Mo | WC | volume per atom: 15.4 Å³/atom [experiment: volume = 15.58 Å³/atom (diffraction)]
CsAuF$_2$ [R-3m, no. 166] | DFT-PBE | calculated density: 7.275 g/cm³ | nearest-neighbor distance averaged over all atoms: 2.692 Å | unit cell dimension a: 4.114 Å | unit cell dimension c: 17.18 Å | ⟨d⟩ from the Au site to its 6 NNs: 2.589 Å
TaNb$_3$V$_2$C$_6$ [C2/m, no. 12], uniaxial strain ε = +1.6% along [010] | DFT-PBEsol | volume per atom: 10.4 Å³/atom
ScCuS$_2$ [P3m1, no. 156] | DFT-PBE | wavenumber of the lowest-lying optical phonon at the Brillouin zone centre (negative if imaginary): 95.10 1/cm | orientationally averaged electronic relative permittivity ε$_r$,∞: 10.44 | directionally averaged long-wavelength refractive index: 3.230
YSc$_4$GaN$_6$ [P4mm, no. 99] | r2SCAN0 | calculated E$_{gap}$: 1.98 eV
CuPt-ordered Ga$_2$AsSb, -2.25% (0001) biaxial strain, out-of-plane dimension fixed | DFT-r2SCAN | nearest-neighbor distance averaged over all atoms: 2.476 Å | shortest Ga nearest-neighbour distance: 2.433 Å | longest Ga–neighbour distance in the first coordination sphere: 2.632 Å
LaLuO$_3$ [P3m1, no. 156], -0.75% (0001) biaxial strain | HSE06@PBE | calculated E$_{gap}$: 6.09 eV [experiment: unstrained LaLuO3 (perovskite, Pnma): optical gap = 5.6 eV]
Cs$_2$AuInBr$_6$ [Fm-3m, no. 225] | PET-OMAD-S (machine-learned potential) | wavenumber of the lowest-lying optical phonon at the Brillouin zone centre (negative if imaginary): 22.68 1/cm
tetragonal HfO$_2$, +2% [001] uniaxial strain, lateral dimensions fixed | PBE0@PBE | calculated lowest direct bandgap: 7.276 eV [experiment: unstrained HfO2 (phase not stated): smallest direct gap = 5.9 eV]
MnSiCO [Cm, no. 8], +0.75% (001) biaxial strain | DFT-PBE | net spin moment: 0.00 μB per atom
ZrTi3S8, sheet | DFT-HSE06 | calculated lowest direct bandgap: 1.044 eV
anhydrite (CaSO4) [Cmcm], -4.5% biaxial strain in the (010) plane | DFT (LDA) | volume per atom: 11.4 Å³/atom [experiment: unstrained CaSO4 (Cmcm): volume = 12.73 Å³/atom (diffraction)]